Computed values

We ran PBE+U on NiAs₃O₉ in Cc and found that its lattice constant a is 13.78 Å, its unit-cell parameter b is 6.722 Å, its lattice parameter c is 9.854 Å and its β angle of the conventional unit cell is 127.6 degrees. We ran DFT (r2SCAN) on C14 HfAl₂ in P6₃/mmc (+1% biaxial strain in the (0001) plane) and found that its lattice constant a is 5.274 Å, its lattice parameter c is 8.608 Å, its ρ_calc is 7.446 g/cm^3, its average nearest-neighbor distance is 2.754 Å, its shortest Hf–X distance (X in the first shell) is 3.082 Å and its d_max from Hf to its first coordination shell is 3.243 Å. Experiment gives unstrained HfAl2 (P63/mmc) a = 5.25, c = 8.68 Å and a density of 7.532 g/cm³ (X-ray). When LuPrSn₆ in P4/mmm is calculated with DFT (PBE), the lattice constant a is 4.743 Å, the lattice parameter c is 9.359 Å, the ρ_calc is 8.110 g/cm^3, the average nearest-neighbor distance is 3.309 Å, the shortest Sn–X distance (X in the first shell) is 3.294 Å and the d_max from Sn to its first coordination shell is 3.370 Å. When CoCu₂Al₂ in R3m is calculated with DFT (PBE), the lattice constant a is 2.714 Å, the lattice parameter c is 30.94 Å, the ρ_calc is 6.059 g/cm^3, the average nearest-neighbor distance is 2.510 Å, the shortest Co–X distance (X in the first shell) is 2.438 Å and the d_max from Co to its first coordination shell is 2.714 Å. When TiWO₄ in I4̄m2 is calculated with DFT (r2SCAN), the lattice constant a is 3.901 Å, the lattice parameter c is 8.613 Å, the ρ_calc is 7.492 g/cm^3, the average nearest-neighbor distance is 1.952 Å, the shortest O–X distance (X in the first shell) is 1.951 Å and the d_max from O to its first coordination shell is 2.099 Å. We ran DFT (PBEsol) on In2GaSbAs2 in P3m1 (-0.8% uniaxial strain along [0001]) and found that its lattice constant a is 4.318 Å, its lattice parameter c is 10.55 Å, its ρ_calc is 5.568 g/cm^3, its average nearest-neighbor distance is 2.610 Å, its shortest As–X distance (X in the first shell) is 2.583 Å and its d_max from As to its first coordination shell is 2.639 Å. When Hf₂CN in R3̄m (-3% biaxial strain in the (0001) plane) is calculated with DFT (PBEsol), the lattice constant a is 3.122 Å, the lattice parameter c is 16.07 Å, the ρ_calc is 14.06 g/cm^3, the average nearest-neighbor distance is 2.240 Å, the shortest N–X distance (X in the first shell) is 2.257 Å and the d_max from N to its first coordination shell is 2.257 Å. We ran DFT (r2SCAN) on Ag₂CuSn in Pmn2₁ (-1% biaxial strain in the (001) plane) and found that its lattice constant a is 4.596 Å, its unit-cell parameter b is 4.958 Å, its lattice parameter c is 6.030 Å, its ρ_calc is 9.620 g/cm^3, its average nearest-neighbor distance is 2.814 Å and its shortest Ag–X distance (X in the first shell) is 2.807 Å. We ran rev-vdW-DF2 on CuGe₂SnO₅ in P3m1 and found that its lattice constant a is 3.174 Å, its lattice parameter c is 15.22 Å, its ρ_calc is 5.096 g/cm^3, its average nearest-neighbor distance is 2.021 Å, its shortest O–X distance (X in the first shell) is 1.833 Å and its d_max from O to its first coordination shell is 2.116 Å. When rocksalt lanthanum monoselenide in Fm3̄m is calculated with DFT (PBEsol), the lattice constant a is 6.019 Å, the ρ_calc is 6.637 g/cm^3 and the average nearest-neighbor distance is 3.009 Å. In experiments on it, a = 6.063 Å (X-ray diffraction). We ran DFT (PBE) on Hg₃SSeTe in P3m1 (-0.8% biaxial strain in the (0001) plane) and found that its lattice constant a is 4.426 Å, its lattice parameter c is 11.02 Å, its ρ_calc is 7.462 g/cm^3, its average nearest-neighbor distance is 2.676 Å, its shortest Te–X distance (X in the first shell) is 2.818 Å and its d_max from Te to its first coordination shell is 2.855 Å. When Ag₅CuSn₂ in Pmm2 is calculated with DFT (PBEsol), the lattice constant a is 4.712 Å, the unit-cell parameter b is 5.822 Å, the lattice parameter c is 5.100 Å, the ρ_calc is 9.974 g/cm^3, the average nearest-neighbor distance is 2.865 Å and the shortest Cu–X distance (X in the first shell) is 2.863 Å. We ran DFT (LDA) on SnSiGe₂ in P3m1 and found that its lattice constant a is 4.082 Å, its lattice parameter c is 6.740 Å, its ρ_calc is 4.987 g/cm^3, its average nearest-neighbor distance is 2.454 Å, its shortest Si–X distance (X in the first shell) is 2.399 Å and its d_max from Si to its first coordination shell is 2.534 Å. We ran DFT (PBEsol) on Ti2TaWN4 in P3m1 (+1.5% biaxial strain in the (0001) plane) and found that its lattice constant a is 2.921 Å, its lattice parameter c is 11.05 Å, its ρ_calc is 10.51 g/cm^3, its average nearest-neighbor distance is 2.151 Å, its shortest N–X distance (X in the first shell) is 2.131 Å and its d_max from N to its first coordination shell is 2.242 Å. When Si₅C₄Ge in I4̄m2 (+0.5% uniaxial strain along [001]) is calculated with DFT (r2SCAN), the lattice constant a is 3.180 Å, the lattice parameter c is 23.64 Å, the ρ_calc is 3.627 g/cm^3, the average nearest-neighbor distance is 1.944 Å, the shortest Ge–X distance (X in the first shell) is 2.315 Å and the d_max from Ge to its first coordination shell is 2.315 Å. We ran DFT (PBE) on Hf₃Al₃C₅ in P6₃/mmc (at 6 GPa) and found that its lattice constant a is 3.300 Å, its lattice parameter c is 27.18 Å, its ρ_calc is 8.763 g/cm^3, its average nearest-neighbor distance is 2.115 Å, its shortest C–X distance (X in the first shell) is 1.905 Å and its d_max from C to its first coordination shell is 2.334 Å.